Computed values

| compound | symmetry | system | method | remark | result | expt. |
|---|---|---|---|---|---|---|
| Sc2CuO4 | R3m | - | DFT-PBEsol | - | ρ 4.368 g/cm³; average nearest-neighbor distance ⟨dNN⟩ 1.994 angstrom; lattice parameter along the a axis 3.436 angstrom; cell length c 24.25 angstrom; Cu-site bond length averaged over the 4 nearest neighbours 1.976 angstrom | - |
| NbMo | Cmmm | +1.5% (100) biaxial strain | DFT (LDA) | - | volume per atom 16 Å³/atom | - |
| Li2GaAlO4 | C2/m | +3% biaxial strain in the (010) plane | DFT-PBEsol | - | lattice parameter along the a axis 9.975 angstrom; cell length b 2.831 angstrom; cell length c 5.113 angstrom; ρ 4.075 g/cm³; average nearest-neighbor distance ⟨dNN⟩ 2.003 angstrom; smallest first-neighbour distance of lithium 2.144 angstrom | - |
| Rh3Cu | Pmmm | at the lattice parameters of Pt3Cu | AM05 | - | calculated band gap 0.0 eV | - |
| ordered Hf0.5Zr0.5VSi2 | Pmm2 | at 5 gigapascals | DFT-PBEsol | - | electronic DOS in a window of about ±0.2 eV centered on the Fermi energy 0.493 states/eV per atom | - |
| Cd2ZnCl6 | - | 2D form, under an in-plane biaxial strain of +3.6% | DFT-HSE06 | - | calculated band gap 5.6 eV | - |
| NaBiF2I2 | P4mm | - | revTPSS | - | calculated band gap 1.6 eV | - |
| ordered PbHf0.5Ti0.5O3 | P4mm | -0.75% (100) biaxial strain | DFT-r2SCAN | - | volume per atom 13 Å³/atom | - |
| GaSe | F-43m | - | DFT-r2SCAN | - | calculated band gap 0.0 eV | GaSe (phase not stated): band gap 2.13 eV (0 K) |
| TiAl | Pmmm | P4/mmm order | DFT-PBE | - | volume per atom 16 Å³/atom | - |
| Sb2WO6 | Aea2 | +3% (010) biaxial strain | DFT-PBEsol | doubtful | harmonic average of the effective mass of holes over crystal directions 2.630 m₀ | - |
| HfZrO4 | P-4m2 | +2.4% biaxial strain in the (001) plane | HSE06@PBE | - | calculated Eg (direct) 5.894 eV | - |
| ordered Cd0.25Zn0.75S0.5Se0.5 | P3m1 | -3.6% (0001) biaxial strain | SevenNet-l3i5 (machine-learned potential) | - | total energy per atom referenced to zero strain 20.37 meV atom⁻¹; average in-plane normal stress (+ tensile, − compressive) -4.073 GPa | - |
| Ga3PAs2 | Cmc2_1 | at the lattice parameters of Al3PAs2 | DFT-r2SCAN | - | harmonic average of the effective mass of holes over crystal directions 0.187 m₀ | - |
| YZnSn | Imma | - | DFT-PBE | - | electronic DOS in a window of about ±0.2 eV centered on the Fermi energy 0.587 states/eV per atom | - |
| TcNBr | P-6m2 | - | rVV10 | - | volume per atom 15 Å³/atom | - |
| CdZn2O3 | P63mc | - | DFT-PBEsol | - | lattice parameter along the a axis 3.315 angstrom; cell length c 16.50 angstrom; ρ 6.159 g/cm³; average nearest-neighbor distance ⟨dNN⟩ 1.990 angstrom | - |
| Sb2S3 (antimony sulfide) | - | 2D form, uniaxial ΔL/L0 = +2% along the in-plane direction orthogonal to a shortest lattice vector | DFT (LDA) | doubtful: the k-points may have missed a band edge, or a crossing of bands | harmonic average of the effective mass of holes over crystal directions 1.745 m₀ | - |
| AgTlB4C4 | P2/m | - | DFT-PBE | - | ρ 5.298 g/cm³; average nearest-neighbor distance ⟨dNN⟩ 1.744 angstrom; lattice parameter along the a axis 4.641 angstrom; cell length b 2.771 angstrom; cell length c 10.09 angstrom; angle β between the conventional lattice vectors a and c 102.7 degrees | - |
| SbVBr8 | P2 | - | DFT (LDA) | doubtful: it includes the strain energy of another functional's geometry | ΔEf -0.9 eV per atom | - |
| Ti2NbN3 | C2/m | ordered, space group C2/m, 44% unlike pairs | DFT (LDA) | - | electronic DOS in a window of about ±0.4 eV centered on the Fermi energy 0.415 states/eV per atom; ΔE relative to the C2/m ordered structure (50% unlike pairs) -4.967 meV atom⁻¹ | - |
| ordered Ba1.5Sr1.5MnN3 | P-6 | - | DFT-PBEsol | - | ΔEf -0.8 eV per atom | - |
| ordered Zr0.5Ti0.5O2 | Pmma | -4.5% (001) biaxial strain, out-of-plane dimension fixed | DFT-PBEsol | - | total energy per atom referenced to zero strain 84.98 meV atom⁻¹; average in-plane normal stress (+ tensile, − compressive) -25.88 GPa | - |
| ZnAl2O4 | - | sheet | DFT-PBEsol | - | VBM depth below vacuum 4.7 eV | - |
| Ta2O5 (tantala) | Cmmm | - | LAK | - | calculated band gap 2.9 eV | Ta2O5 (phase not stated): band gap 4.0 eV |
| TbNi3Al9 | R32 | - | DFT-PBE | - | lattice parameter along the a axis 7.288 angstrom; cell length c 27.45 angstrom | - |
| 1T-TiSe2 | P-3m1 | - | PBE+D3(BJ) | - | electronic DOS in a window of about ±0.2 eV centered on the Fermi energy 0.313 states/eV per atom; ⟨vF⟩ 4.198 10⁵ m/s | - |
| ScGeSbTe4 | I-4m2 | - | PET-OMAD-S (machine-learned potential) | without LO-TO splitting | maximum zone-center phonon frequency (no LO-TO splitting) 188 cm-1 | - |
| MnCuZn2 | P4/mmm | - | DFT (LDA) | - | electronic DOS in a window of about ±0.2 eV centered on the Fermi energy 0.530 states/eV per atom; ⟨vF⟩ 4.722 10⁵ m/s; degree of spin polarisation around EF -2.96 %; maximum atom-resolved spin moment 2.300 μ_B | - |
| CdMnS2 | Cm | +2.4% strain along the [100] axis, no transverse cell relaxation | DFT (LDA) | - | maximum atom-resolved spin moment 4.456 μ_B; total energy per atom referenced to zero strain 3.523 meV atom⁻¹; uniaxial stress σ (positive in tension) 2.167 GPa | - |
| PtFe | Pm-3m | - | BLYP | not the ground state | total magnetic moment per atom 1.7 μ_B/atom | PtFe (P4/mmm): saturation moment per atom 1.7 μB (magnetization) |
| AgNaS | Cmcm | - | PET-OMAD-S (machine-learned potential) | - | isotropic shear modulus μ (Hill approximation) 14.79 GPa; VRH-averaged elastic modulus E 37.36 GPa; largest normal-mode wavenumber at the simulation cell's Brillouin-zone center 329.8 cm-1; Poisson's ratio (Voigt–Reuss–Hill average) 0.263; speed of sound (longitudinal, polycrystalline) 3.239 km s⁻¹; transverse elastic wave velocity in the polycrystal 1.836 km s⁻¹ | - |